Calculated properties

SevenNet-0 (machine-learned potential) gives Fe2Co3Ag3 in P4mm (+2.4% uniaxial strain along [100]) a volume of 13.6 Å³ per atom.
DFT (PBEsol) predicts that B2Te5 in I4/m, tetragonal has an elastic constant C13 of 10.95 GPa, an elastic constant C33 of 114.2 GPa, an elastic constant C44 of 21.11 GPa, a Poisson's ratio (Hill average) of 0.151, a longitudinal speed of sound in a polycrystal of 3.157 km/s and a transverse speed of sound in a polycrystal of 2.024 km/s.
SevenNet-0 (machine-learned potential) predicts that Ca6ZrO8 in Fm-3m, cubic has a lowest optical phonon at the zone centre (negative if imaginary) of 109.2 cm⁻¹.
GW (G₀W₀@PBEsol) predicts that GeSiN2O in P21, monoclinic (under biaxial strain of +1.5% in the (100) plane, other dimensions fixed) has a calculated band gap of 5.43 eV.
DFT (PBEsol) predicts that TaW3 in Ama2 (+2.25% uniaxial strain along [001]) has a density of states within about 0.2 eV of the Fermi level of 0.645 states/eV per atom.
DFT (PBE) gives CoRuSi2 in P4mm, tetragonal (under 3 GPa) a volume of 12.2 Å³ per atom.
HSEsol predicts that TiGeO4 in P21/c, monoclinic (uniaxial strain ε = -4.5% along [100]) has a calculated band gap of 3.31 eV.
DFT (PBE) gives HfO2 in Pbca, orthorhombic ((001) biaxial strain, ε = +0.8%) a longest distance from Hf to its first shell of neighbours of 2.240 Å and a strain normal to the (001) plane of -0.539 %.
DFT (PBE) gives LaNiB2 in P41, tetragonal a net moment of 0.00 μB per atom.
DFT (PBE) gives SnSiC2 in P3m1 (+1.2% biaxial strain in the (0001) plane) a mean electron mass of 0.39 electron masses.
PET-OMat-S (machine-learned potential) gives rock-salt SnSb in Fm-3m a longitudinal speed of sound in a polycrystal of 3.480 km/s, a transverse speed of sound in a polycrystal of 1.931 km/s and an elastic Debye temperature of 207.2 K. Experimentally, SnSb (rhombohedral, incommensurately modulated superlattice, R-3m) has a Debye temperature of 208 K (calorimetric, specific heat).
BLYP gives Cu6InSn in P4/mmm, tetragonal (at the lattice parameters of Ag6InSn) (remark: doubtful) a density of states within about 0.2 eV of the Fermi level of 0.412 states/eV per atom.
DFT (LDA) gives YScGa2O6 in P-3m1, trigonal ((10-10) biaxial strain, ε = -3%) a calculated band gap of 2.78 eV.
DFT (PBEsol) gives beta-Ge3N4 in P63/m (+3% biaxial strain in the (0001) plane) a volume of 13.0 Å³ per atom.
DFT (PBEsol) predicts that HfLu in P-6m2, hexagonal (at the lattice parameters of HfZr) has a density of states within about 0.2 eV of the Fermi level of 1.251 states/eV per atom and a mean Fermi velocity of 2.791 10⁵ m/s.
DFT (PBEsol) gives Hg3Zn3S5Se in P3m1, trigonal ((0001) biaxial strain, ε = +1%) an energy relative to the unstrained cell of 1.314 meV/atom and a mean in-plane stress, positive in tension of 0.954 GPa.
DFT (LDA) gives MnSe in R-3m a net moment of 0.00 μB per atom.
DFT (r2SCAN) gives ZrMn4Al8 in I4/mmm (at 2 GPa) a change in volume of -1.227 %.
DFT (r2SCAN) predicts that L12 PtAu3 (uniaxial strain ε = -0.5% along [111]) (remark: doubtful: the k-mesh, or the interpolation on it, may be too coarse) has a density of states within about 0.2 eV of the Fermi level of 0.438 states/eV per atom and a mean Fermi velocity of 7.204 10⁵ m/s.
CHGNet 0.3.0 (machine-learned potential) gives CoNi3Si8 in C2/m, monoclinic ((100) biaxial strain, ε = +2%) an energy relative to the unstrained cell of 2.685 meV/atom and a mean in-plane stress, positive in tension of 1.672 GPa.
DFT (LDA) predicts that Hg4Ga4SSe7 in P3m1 has a density of states within about 0.4 eV of the Fermi level of 0.456 states/eV per atom.
PET-OMat-S (machine-learned potential) gives IrCoSi2 in Pmn21 an energy of formation of -0.59 eV per atom.
vdW-DF gives a free-standing 2D crystal of MnCdCl4 an electron affinity of 4.49 eV.
RPBE gives GaAlN2 in P3m1, trigonal ((10-10) biaxial strain, ε = +1.5%) an energy relative to the unstrained cell of 5.594 meV/atom and a mean in-plane stress, positive in tension of 5.282 GPa.